Formula	Space group	System	experiment	Functional	Result
MgFe2AlN4	I-4	(110) surface	-	DFT (r2SCAN)	γ_surf 1.61 J/m²
BiInSe2	P4/mmm	(210) surface	-	r2SCAN+rVV10	electron work function 4.27 eV
Ba₇Cd₂Zn₄Hf₄O₂₁	I4̄m2	-	-	DFT (r2SCAN)	density ρ 7.04 g/cm^3; energy relative to competing phases 93 meV per atom; cohesive energy 5.59 eV/atom
Ti₂PoO₆	P1̄	-	-	r2SCANh	formation energy per atom -2.61 eV/atom
K3SbS3	P213	-	-	r2SCAN+rVV10	density ρ 2.69 g/cm^3; energy relative to competing phases -107 meV per atom; cohesive energy 3.29 eV/atom
HfTiOs2	Fm-3m	spin-orbit: if heavy	-	the Boltzmann equation for a metal (on r2SCAN's electron-phonon coupling, with PBEsol's spin-orbit correction)	r2SCAN electron-phonon resistivity at 300 K, SOC-corrected where applicable 7.40 micro-ohm cm; lowest principal value of ρ_e-ph at 300 K from r2SCAN with any correction for spin-orbit interaction 7.40 micro-ohm cm; ρ_max/ρ_min over directions (r2SCAN, SOC-corrected where applicable) 1.00; electron MFP at 300 K (r²SCAN, incl. SOC correction if any) 69.8 nm; Drude relaxation time at 300 K (r2SCAN, with any spin-orbit correction) 79.1 fs; r2SCAN square-wire resistivity ρ (w = 8 nm, T = 300 K, any SOC correction included) 48.8 micro-ohm cm
Ge2As2S7	Fdd2	-	-	DFT (r2SCAN)	volume per atom 35.4 Å³ per atom
CdIn₄Sn	Cmmm	-	-	r2SCAN, from the Fermi surface	direction-averaged plasma frequency 8.51 eV
HgTe₅	P3₂21	-	-	DFT (r2SCAN)	shear modulus G 11 GPa; E-modulus 26 GPa
K₃SbSe₃	P2₁3	-	volume 33.51 Å³/atom (diffraction)	r2SCAN+rVV10	volume per atom 32.7 Å³ per atom
PtZn4	I4/m	-	-	r2SCAN, from the Fermi surface	direction-averaged plasma frequency 6.56 eV
CaNb2O6	P-3	-	CaNb2O6 (Pbcn): volume 12.41 Å³/atom (diffraction)	r2SCAN+U	volume per atom 13.3 Å³ per atom
Ca₂La(O₂)₂F₃	Cmcm	-	-	hybrid DFT (HSE06)	calculated minimum direct band gap 5.75 eV
Ba₄As₃	I4̄3d	-	-	r2SCAN+rVV10	volume per atom 34.8 Å³ per atom
HfSiO₄ (hafnium orthosilicate)	P6₄22	-	HfSiO4 (I41/amd): static permittivity 9.71 (powder, LCR meter at 1 MHz)	PBE0	static k value 4.4
full-Heusler Ru₂MnGe	-	-	-	DFT (r2SCAN)	B_0 237 GPa
ScTi₂Os₃ (001)	P4/mmm	-	-	DFT (PBEsol)	γ_surf 2.74 J/m²
YNbN2	R3m	-	-	DFT (r2SCAN)	net magnetization 0.00 μB/atom
Na₄CdP₂	P2₁/m	-	-	G₀W₀@r2SCAN, with spin-orbit coupling where it matters, averaged at 300 K, over all directions	⟨m_e*⟩ (G₀W₀) 0.15 m_0
Sr₂PtCuSb₂	P6̄m2	-	-	DFT (r2SCAN)	r2SCAN resistivity of a square wire of width 8 nm at 300 K 35.6 micro-ohm cm
Cd₄SeS₃	P4̄3m	-	-	hybrid DFT (HSE06)	volume per atom 26.3 Å³ per atom
Cu2SiSe3	Cc	-	-	DFT (r2SCAN)	volume per atom 20.7 Å³ per atom
Cu₂In₃Sn	Pn3̄m	-	-	DFT (r2SCAN)	density ρ 7.75 g/cm^3; energy relative to competing phases 13 meV per atom; cohesive energy 3.08 eV/atom; DOS at E_F 0.29 per eV per atom
Rb₃AgAu₃	Imm2	-	-	r2SCAN+rVV10	volume per atom 30.3 Å³ per atom
LiNbO2	P63/mmc	-	-	r2SCAN+rVV10	shear modulus G 116 GPa; E-modulus 284 GPa
Sc3Pt2AuSnSb2	P3m1	(11-20) surface	-	DFT (r2SCAN)	γ_surf 1.37 J/m²
Sn₃TeSe₂	Pnma	-	-	r2SCAN+rVV10	calculated band gap E_g 0.61 eV
NaScS₂	R3̄m	-	-	r2SCAN+rVV10	B_0 59 GPa
Cr₃GeB₄	P6̄m2	-	-	DFT (r2SCAN)	density ρ 6.04 g/cm^3; DOS at E_F 0.466 per eV per atom
Ta₃B₈	Fmmm	-	-	anisotropic Eliashberg theory in r2SCAN	anisotropic Migdal–Eliashberg critical temperature T_c calculated with r²SCAN 0.0 K
Pt₃Hf₃Re₈Se₁₂S₁₆ (011̄)	P1̄	-	-	r2SCAN+rVV10	γ_surf 0.94 J/m²
HfMo₃O₈	P3m1	temperature: 300	-	hybrid DFT (HSE06)	lattice contribution to the thermal conductivity at 300 K, maximum over all directions (Boltzmann transport, HSE06) 15.77 W/(m·K); average isotopically pure lattice thermal conductivity at 300 K (BTE, HSE06) 14.62 W/(m·K); 4-phonon scattering normalised by total scattering for heat-transporting modes at 300 K (phonon Boltzmann equation, HSE06 hybrid DFT) 2.8 %; phonon mean free path at 50% cumulative lattice thermal conductivity at 300 K (BTE, HSE06) 65.5 nm; lattice thermal conductivity κ_a at 300 K (Boltzmann transport, HSE06 hybrid functional) 15.77 W/(m·K); lattice thermal conductivity κ_b at 300 K from HSE06 BTE calculations 15.77 W/(m·K)